DFT results

- pseudo-hollandite TlCr<sub>5</sub>Se<sub>8</sub>: PBE+D3 (remark: D3 may have made this false) computed minimum vertical gap between the valence and conduction bands 0.53 eV
- cubic SrTiO3 [Pm-3m]: PET-OMATPES (a learned potential that was trained on r²SCAN), at its own relaxed structure and not DFT's volume 12 Å³ per atom [expt.: volume = 11.91 Å³/atom (diffraction)]
- smithsonite (ZnCO<sub>3</sub>) [R-3c]: PBEsol volume 9 Å³ per atom [expt.: volume = 9.39 Å³/atom (diffraction)]
- EuZn<sub>2</sub>P<sub>2</sub> [P-3m1]: r²SCAN spin moment at the Eu site 6.79 μB
- BSb [F-43m]: SCAN lattice constant a 5.248 Å
- BaSi<sub>2</sub>O<sub>5</sub> [Pnma]: r²SCAN electronic dielectric constant 2.63
- alpha-AlH<sub>3</sub>: HSEsol computed minimum vertical gap between the valence and conduction bands 3.76 eV [expt.: optical gap = 3.72 eV (powder, UV-vis diffuse reflectance absorption edge)]
- Pr2Te4O11 [C2/c]: vdW-DF3-opt2 (remark: 4f levels left out) computed band gap E<sub>g</sub> 3.2 eV
- monoclinic WO<sub>2</sub>: HSE06 net magnetization 0.0 μ_B/atom
- α-Fe<sub>2</sub>O<sub>3</sub> [R-3c]: B3LYP lattice constant a 5.061 Å, lattice constant c 13.902 Å [expt.: a = 5.036, c = 13.749 Å (α, hematite)]
- chalcopyrite CdSnP<sub>2</sub> [I-42d]: HSE06+D3 T<sub>Debye</sub> 294 K [expt.: Debye temperature = 264 K (chalcopyrite)]
- rhombohedral TiF3 [R-3c]: HSE06 volume 15 Å³ per atom [expt.: volume = 14.53 Å³/atom (diffraction)]
- Li<sub>2</sub>EuGeS<sub>4</sub> [I-42m]: PBE0 formation energy from the elements -1.4 eV/atom
- orthorhombic Al<sub>2</sub>W<sub>3</sub>O<sub>12</sub>: B3LYP isotropic modulus of rigidity 43.0 GPa, E<sub>iso</sub> 108 GPa, orientation-averaged Poisson's ratio 0.259, elastic constant C<sub>11</sub> 107 GPa, elastic constant C<sub>12</sub> 34.8 GPa, elastic constant C<sub>13</sub> 40.3 GPa
- NdN [Fm-3m]: revTPSS formation energy from the elements -1.4 eV/atom [expt.: formation enthalpy = -327 kJ/mol, or -1.69 eV/atom (rock salt)]
- Fe2(SeO3)3 [P63/m]: revPBE+D3 (remark: D3 may have made this false; in its own antiferromagnetic order) net magnetization 0.0 μ_B/atom